Computed values

According to r2SCAN meta-GGA, Be3N2 in Pn-3m has a volume of 6.7 Å³/atom. As measured, Be3N2 (Ia-3) has a volume of 6.75 Å³/atom (diffraction).

At the r2SCAN meta-GGA level, Co3 Fe3 Pt2 in No. 166 shows a volume of 12.6 Å³/atom.

At the r2SCAN meta-GGA level, B8 Zr1 in No. 139 shows a volume of 9.8 Å³/atom.

According to r2SCAN meta-GGA, Ti in No. 72 (no spin) has a volume of 17.3 Å³/atom. Experiment gives Ti (P63/mmc) a volume of 17.66 Å³/atom (diffraction).

According to r2SCAN meta-GGA, V2CoRuAs2 in P21/m has a volume of 13.8 Å³/atom.

At the r2SCAN+rVV10 level, Cu4 O4 Sn1 in No. 137 shows a volume of 17.6 Å³/atom.

According to r2SCAN meta-GGA, N4 Nb3 in No. 12 (no spin) has a volume of 11.6 Å³/atom.

At the r2SCAN+rVV10 level, As14 Cr1 Cs12 I4 O4 in No. 1 (no spin) shows a volume of 37.3 Å³/atom.

At the r2SCAN meta-GGA level, N2 Ti1 Y2 in No. 5 shows a volume of 15.6 Å³/atom.

According to r2SCAN meta-GGA, Cu3 Ru1 Si3 in No. 146 has a volume of 13.3 Å³/atom.

According to DFT (PBEsol), Ni2 Sc1 Zr1 in No. 225 has a volume of 15.6 Å³/atom.

According to r2SCAN meta-GGA, ZrPdB in Cmcm has a volume of 13.7 Å³/atom.

According to r2SCAN meta-GGA, Ba1 Te6 W2 Zn1 in No. 12 has a volume of 31.8 Å³/atom.

According to r2SCAN meta-GGA, Ag1 Nb1 O4 in No. 1 has a volume of 12.8 Å³/atom.

According to r2SCAN meta-GGA, Ag1 Nb1 O5 Ti1 in No. 12 has a volume of 13.6 Å³/atom.

According to r2SCAN meta-GGA, Be4 Ni1 O5 in No. 31 has a volume of 7.4 Å³/atom.